DFT results

Q: What does PET-OMat-S (machine-learned potential) give for a neutral Co-site vacancy (next to 4 Co and 8 Mn) in Mn3Co4Pt intermetallic (space group P4mm) (32-atom cell, chemical potentials of the pure elements)?
A: The ΔEf is 2.18 eV.

Task: estimate the DFT-r2SCAN result for a (001) film of MoCo2 (about 8 Å thick ({0001} on the underlying hexagonal axes), with Ni for the outermost Co) (remark: doubtful).
Answer: electron work function 4.85 eV

Task: estimate the DFT-r2SCAN result for the (010) surface plane of barium silicide (BaSi) (space group Pnma) (10.2-Å-thick slab).
Answer: N(E) within ~0.2 eV of EF 0.801 states/eV per atom

Task: estimate the DFT-r2SCAN result for cesium sodium titanium fluoride (Cs2NaTiF6) (space group Fm-3m).
Answer: volume 16.8 A^3/atom
In the lab, Cs2NaTiF6 (P-3m1) shows a volume of 17.47 Å³/atom (diffraction).

Q: What does r²SCAN+D3(BJ) give for neutral Se on the S site (site 2 of 4) in a sheet of Hf5S8Se2 (30-atom cell, chemical potentials of the pure elements) (remark: doubtful: it includes the strain energy of another functional's geometry)?
A: The ΔEf is 0.53 eV.

Q: What does DFT-r2SCAN give for a neutral Au-on-Y antisite (8-fold site) in Y3RuAu2 (space group P4/mmm) (24-atom cell)?
A: The mean radial shift ⟨Δr⟩ of the defect's first neighbours (negative if inward) is 0.080 Å and the maximum atomic displacement in the host lattice is 0.103 Å.

Q: What does WC give for Ag2AuGaF6 (space group C2/m) (remark: doubtful: it includes the strain energy of another functional's geometry)?
A: The heat of formation is -1.54 eV/atom.

Task: estimate the DFT-HSE06 result for Ga substituting for Ru in hcp Ru (space group P63/mmc) (1 in 36).
Answer: N(E) within ~0.4 eV of EF 0.629 states/eV per atom

Q: What does PET-MAD-S 1.6 (machine-learned potential) give for W2Pt2AgAu (space group Imma)?
A: The volume is 16.2 A^3/atom.

Task: estimate the DFT-HSE06 result for neutral Nb on the Ga site in niobium gallium carbide (Nb2GaC) (space group R-3m) (28-atom cell, chemical potentials of the pure elements) (remark: doubtful: it includes the strain energy of another functional's geometry).
Answer: ΔEf -0.15 eV

Q: What does DFT (LDA) give for neutral Cr on the Co site in magnesium chromium cobalt sulfide (Mg2CrCo3S8) (space group R-3m) (calculated in a cell of 28 atoms) (remark: not the ground state)?
A: The total spin magnetic moment of the cell is 9 μB and the largest atomic spin magnetic moment is 3.134 μB.

Task: estimate the HISS result for the (100) surface of Ba2HfSe4 (space group I4/mmm) (12.8 Å film).
Answer: conduction band minimum below the vacuum level 3.42 eV

Task: estimate the HSE06+D3(BJ) result for a neutral Se vacancy (site 7 of 7) in HfSn4S3Se7 (space group P3m1) (45-atom cell, from the pure elements) (remark: doubtful: it includes the strain energy of another functional's geometry).
Answer: ΔEf 1.70 eV

Task: estimate the DFT-PBEsol result for VRh4Pt4 intermetallic (space group I4/mmm).
Answer: N(E) within ~0.2 eV of EF 0.862 states/eV per atom, polycrystalline shear modulus in the Voigt-Reuss-Hill approximation 145.8 GPa, modulus of elasticity (Hill average) 374.2 GPa, elastic tensor component C11 481.5 GPa, elastic tensor component C12 156.5 GPa and elastic tensor component C13 220.5 GPa

Task: estimate the DFT-r2SCAN result for Hf2SiGe (space group P4/mmm).
Answer: N(E) within ~0.4 eV of EF 0.235 states/eV per atom, polycrystalline shear modulus in the Voigt-Reuss-Hill approximation 51.84 GPa, modulus of elasticity (Hill average) 136.6 GPa, energy of mixing ΔE_mix (reference states: HfSi and HfGe, both in space group Fm-3m) 1.662 meV per atom, VRH Poisson's ratio 0.317 and longitudinal acoustic velocity (polycrystalline average) 4.446 km s⁻¹

Task: estimate the DFT-HSE06 result for the (001) surface plane of protactinium chloride (PaCl4) (space group I4_1/amd) (5.6-Å-thick slab).
Answer: conduction band minimum below the vacuum level 4.07 eV

Q: What does DFT-HSE06 give for Co8Fe3Ru3Ni2 intermetallic (space group Fmm2)?
A: The N(E) within ~0.4 eV of EF is 0.378 states/eV per atom, the spin polarisation near the Fermi level is -32.81 % and the largest atomic spin magnetic moment is 3.202 μB.

Q: What does DFT-PBEsol give for the (100) surface plane of MgZr2In intermetallic (space group I4/mmm) (4.4-Å-thick slab)?
A: The N(E) within ~0.2 eV of EF is 1.722 states/eV per atom.

Q: What does mBEEF give for Pd2In3 intermetallic (space group P-3m1)?
A: The N(E) within ~0.4 eV of EF is 0.254 states/eV per atom.

Task: estimate the BEEF-vdW result for AuTe2Cl (space group P1).
Answer: volume 30.7 A^3/atom
In experiments on AuTe2Cl (Cmcm), the volume is 26.16 Å³/atom (diffraction).

Q: What does r²SCAN-L give for MgRhSb (space group F-43m)?
A: The computed band-gap energy is 0.00 eV.

Task: estimate the MACE-MPA-0 (machine-learned potential) result for the (100) surface plane of calcium lanthanum oxide (CaLa2O2) (space group I4/mmm) (8.2-Å-thick slab).
Answer: surface energy per unit area 0.45 J/m²

Q: What does DFT-PBEsol give for the (100) surface plane of V7Co intermetallic (space group I4/mmm) (4.1-Å-thick slab)?
A: The electron work function is 4.67 eV.

Q: What does DFT-HSE06 give for a neutral In-site vacancy (10-fold site) in Sr2In3 intermetallic (space group Fdd2) (calculated in a cell of 30 atoms)?
A: The N(E) within ~0.4 eV of EF is 0.442 states/eV per atom.

Q: What does WC give for an In substitutional on Mo in Chevrel-phase Mo3S4 (sublattice concentration 1/12) (remark: doubtful: it includes the strain energy of another functional's geometry)?
A: The substitution energy E_sub is 2.86 eV.

Q: What does DFT-r2SCAN give for a slab cut parallel to the (10-10) plane of magnesium scandium tin oxide (MgSc2SnO6) (~9 Å thick, indexed on the ordered crystal's axes, outermost Sc replaced by In)?
A: The ionisation energy is 6.05 eV.

Task: estimate the DFT-HSE06 result for a neutral O interstitial defect in Ag3PSe4 (space group P-43n) (calculated in a cell of 32 atoms).
Answer: computed largest eigenvalue gap in the neighborhood of the Fermi level 0.962 eV and computed gap between the highest occupied and lowest unoccupied levels 0.000 eV

Task: estimate the DFT-PBEsol result for a Lu substitutional on Sc in lanthanum scandium phosphide (LaScP) (space group I4/mmm) (sublattice concentration 1/10).
Answer: N(E) within ~0.4 eV of EF 1.199 states/eV per atom

Task: estimate the rVV10 result for a sheet of Nb2CSTe (space group P3m1) (2 layers).
Answer: cleavage energy 0.62 J/m²

Q: What does DFT-PBEsol give for a Ti substitutional on Mn in ScMnPd6 intermetallic (space group P4/mmm) (sublattice concentration 1/4)?
A: The substitution energy E_sub is -2.09 eV.

Task: estimate the DFT-r2SCAN result for K2Na2ZnCd3Bi2Sb2 (space group Cm).
Answer: ρ 5.396 g/cm^3, mean nearest-neighbour distance 3.004 Å, unit-cell parameter a 20.02 Å, unit-cell edge length b 4.771 Å, length of lattice vector c 8.352 Å and conventional unit cell angle β 113.5 degrees

Task: estimate the DFT-r2SCAN result for a neutral Si vacancy (site 3 of 9) in SnGe4Si9 (space group R3m) (42-atom cell).
Answer: maximum atomic displacement in the host lattice 1.807 Å